{"formula": "monoclinic elemental selenium", "sg": "No. 15", "case": "pressurized to 2 GPa", "xc": "HSE06+D3(BJ)", "theoretical smallest direct gap [eV]": 1.105, "expt.": "Se (P3221) at ambient pressure: smallest direct gap 1.95 eV (at an unstated temperature)"}